Task: estimate the r²SCAN+U result for scheelite-type YCrO4.
Answer: formation energy -2.78 eV per atom

Task: estimate the HSE result for La3InO6 (lanthanum indium oxide) (Cmc2_1, no. 36).
Answer: computed least direct gap 4.41 eV and computed band gap with spin-orbit coupling 4.24 eV

Q: What does r²SCAN+rVV10 give for MgCd2O3 (Imm2)?
A: The magnetic moment is 0.00 μB per atom.

Q: What does derived from ABINIT (r²SCAN) and from the RPA on formation and cohesion (on r²SCAN's orbitals) give for Sc3Se2S2 (C2/m, no. 12)?
A: The excess of the RPA's formation energy over the functional's is 0.059 eV per atom.

Q: What does r²SCAN give for chalcopyrite CuBS2?
A: The bulk modulus is 123 GPa.

Q: What does HSE give for famatinite Cu3SbS4 (I-42m, no. 121)?
A: The Young's modulus is 81.2 GPa, the shear modulus is 31 GPa and the bulk modulus is 70 GPa.

Q: What does derived from diffusion Monte Carlo on cohesion (with LDA's fixed nodes) and from the RPA on formation and cohesion (on r²SCAN's orbitals) give for BaSrSiSe4 (P21/m)?
A: The shortfall of the RPA's cohesive energy is 0.26 eV per atom.

Q: What does r²SCAN give for the (11-20) surface of Zr2RuAl3 (P63/mmc)?
A: The surface energy is 1.92 J/m².

Task: estimate the r²SCAN result for Cu2GeTeS2 (Imm2, no. 44).
Answer: shear modulus 33 GPa and Young's modulus 86 GPa

Q: What does r²SCAN+rVV10 give for CsI (cesium iodide) (Fm-3m, no. 225)?
A: The volume is 56.5 Å³ per atom.
As measured, CsI (Pm-3m) has a volume of 47.62 Å³/atom (diffraction).

Task: estimate the r²SCAN result for MnN (manganese nitride) (F-43m, no. 216).
Answer: volume 11.0 Å³ per atom

Q: What does r²SCAN give for Na2Mn2S3 (C2/c)?
A: The density is 2.83 g/cm³, the energy above competing phases is -22 meV/atom and the cohesive energy is 3.74 eV/atom.